First-principles data

Calculations on ordered MnSe0.5Te0.5 (P-6m2) (ε_[0001] = -2.4%, uniaxial) with SevenNet-l3i5 (machine-learned potential) yield an energy difference ΔE with respect to the unstrained lattice of 0.747 meV atom⁻¹ and an axial stress under uniaxial loading (tensile positive) of -0.452 GPa. With PBEsol, we obtain for B6N5P (R3) (-2.4% equibiaxial strain in (0001)) a mean atomic volume of 6.5 Å³ per atom. With r2SCAN+D3(BJ)-ATM, we obtain for SrHgPCl (Pmm2) a theoretical E_gap of 0.30 eV. With GW (G0W0 from PBE), we obtain for InGa5P3As3 (P3m1) a theoretical E_g (direct) of 1.213 eV. Calculations on Fe2PdMn (P3m1) with PET-OMat-S (machine-learned potential) (remark: not the ground state; without LO-TO splitting) yield a highest optical phonon frequency at Γ of 265 cm-1. Calculations on Al2B2N3As (P-6m2) with PET-OMAD-S (machine-learned potential) (remark: doubtful: it includes the strain energy of another functional's geometry) yield a formation energy of 1.31 eV per atom. Calculations on ordered Hf0.5Zr0.25Ti0.25O2 (P-42m) (ε_[110] = -3%, uniaxial) with PBEsol yield a mean transverse normal strain of 1.370 %. Calculations on MnCo4Ni3 (P-4m2) (-3% equibiaxial strain in (100)) with MEAM (force field) yield a mean atomic volume of 10.9 Å³ per atom. Calculations on a sheet of RuNiCl6 (-1% biaxial strain in its plane) with PBEsol (remark: without LO-TO splitting) yield a highest optical phonon frequency at Γ of 334 cm-1. Calculations on ordered Ta0.25Nb0.75P (C2) (-3% equibiaxial strain in (001)) with PET-OMat-S (machine-learned potential) yield a mean atomic volume of 15.3 Å³ per atom. Calculations on La3Ta2N3O4 (I-4m2) (ε_[110] = -2.25%, uniaxial) with PBEsol yield an average DOS within approximately ±0.4 eV of the Fermi level of 0.255 states/eV per atom, an energy difference ΔE with respect to the unstrained lattice of 4.404 meV atom⁻¹ and an axial stress under uniaxial loading (tensile positive) of -4.445 GPa. Calculations on W2MoS6 (P3m1) (+1.5% equibiaxial strain in (0001)) with PET-MAD-S 1.6+D3(BJ) (machine-learned potential) yield an energy difference ΔE with respect to the unstrained lattice of 7.909 meV atom⁻¹ and a direction-averaged in-plane stress σ_ip (positive for tension) of 4.635 GPa. With HSE06, we obtain for wurtzite AlAs (P63mc) a theoretical E_g (direct) of 2.522 eV. Experimentally, AlAs (zincblende, F-43m) has a smallest direct gap of 3.03 eV (300 K, excitonic gap, high impurity content, photoluminescence). Calculations on perovskite MgGeO3 (-0.5% equibiaxial strain in (001)) with SevenNet-l3i5 (machine-learned potential) yield a mean atomic volume of 9.5 Å³ per atom. Experiment gives unstrained MgGeO3 (C2/c) a volume of 10.88 Å³/atom (293 K, diffraction). With MACE-MPA-0 (machine-learned potential), we obtain for CoAg (Pmmn) a total energy with respect to the P-6m2-ordered phase of -37.94 meV atom⁻¹. With PBE, we obtain for SnZnTe2 (R-3m) an average DOS within approximately ±0.2 eV of the Fermi level of 0.319 states/eV per atom and a Fermi velocity averaged over the Fermi surface of 7.569 10⁵ m/s.